* cubic Sc3BPb in Pm-3m, +3% shear strain between [110] and [001]: SevenNet-0 (machine-learned potential) energy difference ΔE with respect to the unstrained lattice 0.672 meV atom⁻¹, shearing stress 0.351 GPa
* rock-salt GeC in Fm-3m, +3% biaxial strain in the (001) plane: DFT (PBEsol) (remark: without LO-TO splitting) maximum zone-center phonon frequency (no LO-TO splitting) 372 cm⁻¹
* KCoO2 in I-4, +0.75% biaxial strain in the (001) plane: DFT (PBE) strain along the (001) plane normal -1.336 %
* ruthenarsenite (RuAs): r2SCAN meta-GGA a 5.699 angstrom, cell parameter along the b axis 3.374 angstrom, unit cell dimension c 6.332 angstrom, ρ_calc 9.602 g/cc, average nearest-neighbor distance 2.455 angstrom, minimum distance from Ru to any other atom 2.455 angstrom [experiment: a = 5.724, b = 3.328, c = 6.323 Å (orthorhombic Pnma, metallic phase, single crystal, 293 K, Pnma setting, single-crystal X-ray diffraction, on the paper's own axes)]
* zinc-blende CdTe in F-43m, on the lattice of HgTe: AM05 theoretical Eg (direct) 0.655 eV [experiment: unstrained CdTe (F-43m): band gap = 1.56 eV (0 K)]
* trigonal In2AsSb in P3m1, +1% biaxial strain in the (0001) plane: SevenNet-l3i5 (machine-learned potential) lowest optical phonon frequency at Γ (imaginary shown as negative) 39.25 cm⁻¹
* monoclinic GeSi2O6 in C2, +1% biaxial strain in the (001) plane, other dimensions held: r2SCAN meta-GGA average nearest-neighbor distance 1.631 angstrom, minimum distance from Si to its nearest neighbors 1.615 angstrom, longest Si bond length in the first coordination shell 1.624 angstrom
* hexagonal Nb4ZnPbC2 in P-6m2: DFT (PBEsol) (remark: doubtful: it includes the strain energy of another functional's geometry) E_form -0.37 eV atom⁻¹